Al2 S1 Se1 Te1 (Cc) / DFT (r2SCAN) / volume per atom 27 Å³ per atom
SrCdSbH (P3m1) / DFT (r2SCAN) / density ρ 5.537 g/cm3 / average nearest-neighbor distance 2.323 Å / unit-cell edge length a 4.658 Å / c-axis length 5.152 Å / d$_{avg}$ (Cd site to first-shell neighbours) 1.890 Å
ordered Hg$_{0.25}$Zn$_{0.75}$Se$_{0.5}$Te$_{0.5}$ (Cm) / Stillinger-Weber (force field) (remark: without LO-TO splitting) / top zone-centre optical mode 303 1/cm
ordered In$_{0.5}$Ga$_{0.25}$Al$_{0.25}$As (P$\bar{4}$m2) / r2SCAN+rVV10 / theoretical E$_{gap}$ 0.7 eV
CuAg3In2 (P1) / DFT (r2SCAN) / density ρ 9.522 g/cm3 / average nearest-neighbor distance 2.849 Å / unit-cell edge length a 5.044 Å / unit-cell edge length b 5.149 Å / c-axis length 5.553 Å / Ag–neighbour distance averaged over the 12 closest atoms 2.939 Å
Nb$_2$CSb MAX phase (P6$_3$/mmc) / SevenNet-l3i5 (machine-learned potential) / volume per atom 16 Å³ per atom
As1 F3 O4 Sn3 (R3) / SevenNet-0 (machine-learned potential) / bulk modulus B 9 GPa
cadmium diarsenide (CdAs$_2$) (I4$_1$22), at 4.5 GPa / DFT (LDA) (remark: doubtful: the gap is so narrow that the bands may be crossed or inverted) / theoretical minimum direct band gap 0.804 eV
Ag1 Au2 Zn1 (P4/mmm), at 4 GPa / DFT (PBEsol) / volume per atom 16 Å³ per atom
ordered Ba$_{0.5}$Sr$_{1.5}$MgSb$_{0.5}$As$_{1.5}$ (Cm) / DFT (PBEsol) (remark: doubtful) / static ε$_r$ 16
Cl4 F2 K2 Mn1 (I4/mmm) / WC / magnetic moment per atom 0.3 μB/atom
hexagonal diamond Si (P63/mmc), +0.5% uniaxial strain along [0001] / hybrid DFT (HSE06) / theoretical E$_{gap}$ 1.0 eV [experiment: unstrained Si (4-layer polytype, P63/mmc): band gap = 1.2 eV (optical transmission)]
Li1 O6 Pb1 Sc1 Sn1 (R3) / r2SCAN+rVV10 / formation energy from the elements -2.2 eV per atom
Al1 Ba2 O6 Ru1 (Fm$\bar{3}$m) / SevenNet-l3i5 (machine-learned potential) (remark: not the ground state) / volume per atom 13 Å³ per atom
Li1 Pb1 Rh1 Ti1 (F$\bar{4}$3m), at 2.5 GPa / PET-OMAD-S (machine-learned potential) / volume per atom 15 Å³ per atom
ordered Ca$_{0.8}$Sr$_{0.2}$O (I4/m) / rigid-ion Morse (force field) (remark: without LO-TO splitting) / top zone-centre optical mode 500 1/cm
C1 Cs1 F1 O3 Sr1 (P$\bar{6}$m2), biaxial ε$_∥$ = +1.5%, (11$\bar{2}$0) plane / SevenNet-0 (machine-learned potential) / energy difference ΔE with respect to the unstrained lattice 1.953 meV/atom / half-trace of the in-plane stress tensor (compression negative) 1.097 GPa
C2 Mo1 Ta3 Zn2 (P3m1) / DFT (PBEsol) / bulk modulus B 196 GPa
La3LuS4F4 (Imm2) / DD-RSH-CAM+SOC / theoretical E$_{gap}$ 3.6 eV
tetragonal barium peroxide, ε_[100] = -1%, uniaxial / DD-r2SCANH / theoretical minimum direct band gap 5.152 eV
β-zirconium monosilicide (Cmcm), biaxial ε$_∥$ = +2%, (010) plane / DFT (PBEsol) (remark: doubtful) / mean magnitude of the group velocity on the Fermi surface 4.261 10⁵ m/s
Bi1 Cl6 Li2 Na1 (R3) / TASK / effective mass of electrons 1.92 m_e
Ba2 Co1 Cu2 O2 Se2 (I4/mmm) / DFT (r2SCAN) (remark: doubtful: the run may have ended in a false, metastable or unconverged electronic or spin state) / lowest optical phonon frequency at Γ (imaginary shown as negative) 33.58 1/cm
C1 Hf2 N2 Nb1 (I4mm) / PET-OMat-S (machine-learned potential) / lowest optical phonon frequency at Γ (imaginary shown as negative) 122.3 1/cm